| Compound | Space group | Case | Functional | Result | experimental value |
|---|---|---|---|---|---|
| KAs₄O₆I | No. 191 | - | r2SCAN | effective mass of electrons 0.38 m₀ | - |
| AlB2-type zirconium diboride | - | uniaxial strain ∥ [11-20]: +1.6% | rev-vdW-DF2 | DOS within ~0.2 eV of EF 0.100 states/eV per atom; strain-induced change in total energy 4.238 meV per atom; uniaxial stress σ (positive in tension) 7.991 GPa | - |
| TiPdSn intermetallic | No. 216 | cell parameters taken from HfPdSn | GLLB-SC | harmonic mean of the directional hole effective masses 0.947 m₀ | - |
| zirconium cobalt phosphide (ZrCoP) | No. 216 | - | LDA | atomic volume 14.6 Å³ per atom | - |
| silicon carbide (SiC) | No. 156 | (0001) in-plane biaxial strain of +1.5% | GFN1-xTB (tight binding) | strain-induced change in total energy 7.339 meV per atom; mean biaxial stress (tension positive) 6.635 GPa | - |
| gamma-TiAl | P4/mmm | - | EAM (force field) | lowest zone-center optical phonon frequency (negative if imaginary) 272.4 cm-1 | - |
| VNbCP | No. 160 | - | PBEsol | DOS within ~0.2 eV of EF 0.579 states/eV per atom; avg. Fermi velocity vF 3.497 10⁵ m/s; Hill shear modulus 112.6 GPa; modulus of elasticity (Hill average) 289.8 GPa; elastic constant C11 369.3 GPa; elastic constant C12 117.9 GPa | - |
| silver subfluoride (Ag₂F) | No. 164 | uniaxial ε_[1-100] = +2%, ε⊥ = 0 | PBE | DOS within ~0.2 eV of EF 0.123 states/eV per atom | - |
| HgZnSSe | P3m1 | - | PBEsol | lowest zone-center optical phonon frequency (negative if imaginary) 32.14 cm-1 | - |
| mercury cadmium sulfide (HgCd₂S₃) | No. 156 | - | LDA | ΔEf -0.55 eV/atom | - |
| rock-salt sodium fluoride | - | uniaxial ε_[110] = -3%, ε⊥ = 0 | PBE+D3 | calculated lowest direct bandgap 6.327 eV | unstrained NaF (Fm-3m): band gap 11.5 eV |
| rock-salt ScS | Fm-3m | - | r2SCAN | λe-ph 0.911; mean free path of electrons at room temperature 2.615 nm | electron–phonon coupling constant 0.61 (rocksalt, ceramic, by McMillan's formula, specific heat with McMillan formula) |